Within PBEsol, MnFeW2P4 (manganese iron tungsten phosphide) (space group #187) (2/2 SL) is found to have a net magnetization of 0.20 μB/atom.
Y2Co3RuSi4 (space group P-4m2) was studied in r2SCAN, where its net magnetization equals 0.08 μB/atom.
Within r2SCAN, TaMnO2F4 (space group P4/mmm) (2 + 2 superlattice) (remark: not the ground state) is found to have a net magnetization of 0.46 μB/atom.
Within PBEsol, Rh6FeIr intermetallic (space group #187) (1/1 SL) is found to have a net magnetization of 0.51 μB/atom.
NbFe2Pt intermetallic (space group #123) was studied in r2SCAN, where its net magnetization equals 0.73 μB/atom.
Within PBEsol+SOC, Ni (space group #225) is found to have a net magnetization of 0.64 μB/atom. In the lab, Ni (Fm-3m) shows a saturation moment per atom of 0.6 μB (fcc).
Within PBEsol, UCuP2 (uranium copper phosphide) (space group #129) is found to have a net magnetization of 0.50 μB/atom. Experiment gives UCuP2 (I4/mmm) a saturation moment per atom of 0.245 μB (single crystal, magnetisation).
NaCuMnTeSe (space group #156) (2/2 SL) was studied in PBEsol, where its net magnetization equals 0.99 μB/atom.
Within PBEsol, Co8NiPd intermetallic (space group #47) (1/1 SL) is found to have a net magnetization of 1.42 μB/atom.
Within r2SCAN, NbCrB3 (niobium chromium boride) (space group #38) (1/1 SL) is found to have a net magnetization of 0.32 μB/atom.
V3Cr3Au2 intermetallic (space group #155) (1/1 SL) was studied in OFR2 (remark: doubtful), where its net magnetization equals 0.22 μB/atom.
TiVMo2Se4Te4 (space group #156) (2/2 SL) was studied in r2SCAN+rVV10, where its net magnetization equals 0.09 μB/atom.
Ca2Mn2SbAsH2 (space group #11) (2/2 SL) was studied in SCAN+rVV10 (remark: not the ground state; doubtful: the cells may be in different spin or electronic states, so their differences needn't come from the stated change), where its net magnetization equals 0.78 μB/atom.
CoNiPt2 intermetallic (space group #47) (1/1 SL) was studied in r2SCAN, where its net magnetization equals 0.91 μB/atom.
Within SCAN, Fe2Co4AlGa (space group P4/mmm) (1 + 1 superlattice) is found to have a net magnetization of 1.25 μB/atom.
Within LDA, Au2MnRhS4 (gold manganese rhodium sulfide) (space group #3) (1/1 SL) is found to have a net magnetization of 0.25 μB/atom.
Ir3PtCoNi intermetallic (space group #6) (1/1 SL) was studied in TASK, where its net magnetization equals 0.58 μB/atom.
Within PBEsol, Cr2Ru3Rh3Zn4 intermetallic (space group #47) (1/1 SL) is found to have a net magnetization of 0.16 μB/atom.
Within PBEsol, Mn2FeGe3 (manganese iron germanide) (space group #65) is found to have a net magnetization of 0.86 μB/atom.
Within LDA, β-Co is found to have a net magnetization of 1.51 μB/atom. Experimentally, Co (Fm-3m) has a saturation moment per atom of 1.7 μB (fcc, approximate value).
Within HSE06, Gd2MoO2 (gadolinium molybdenum oxide) (space group #139) is found to have a net magnetization of 3.61 μB/atom.
MnPtSe2S2 (space group Cm) (1 + 1 superlattice) was studied in rev-vdW-DF2, where its net magnetization equals 0.46 μB/atom.
Fe4RbKSe4 (space group P4/mmm) (1 + 1 superlattice) was studied in HSE06, where its net magnetization equals 1.40 μB/atom.
Cs2NiRhS4 (space group P2/m) (3 + 3 superlattice) was studied in PBEsol, where its net magnetization equals 0.12 μB/atom.
CrWMn2O8 (space group C2/m) (2 + 2 superlattice) was studied in r2SCAN+rVV10, where its net magnetization equals 0.83 μB/atom.
Ce2Se2BrCl (space group #115) (1/1 SL) was studied in BEEF-vdW, where its net magnetization equals 0.33 μB/atom.
Within HISS, MgZrCo2Ni2 intermetallic (space group #115) (2/2 SL) (remark: doubtful: the cells may be in different spin or electronic states, so their differences needn't come from the stated change) is found to have a net magnetization of 0.44 μB/atom.
TiNbCu4Al2 intermetallic (space group #123) (1/1 SL) was studied in r2SCAN, where its net magnetization equals 0.10 μB/atom.
CoSi (space group Pmmn) was studied in HSE06, where its net magnetization equals 0.36 μB/atom.
Ni3Au intermetallic (space group #12) was studied in TM, where its net magnetization equals 0.45 μB/atom. In experiments on Ni0.75Au0.25 (alloy, Fm-3m), the saturation moment per atom is 0.32 μB (quenched solid solution, from saturation magnetisation extrapolated to 0 K).
MgFePdPt intermetallic (space group #47) (1/1 SL) was studied in TPSS, where its net magnetization equals 0.90 μB/atom.
Within LDA, Heusler Co2FeGa is found to have a net magnetization of 1.22 μB/atom. As measured, it has a saturation moment per atom of 1.292 μB.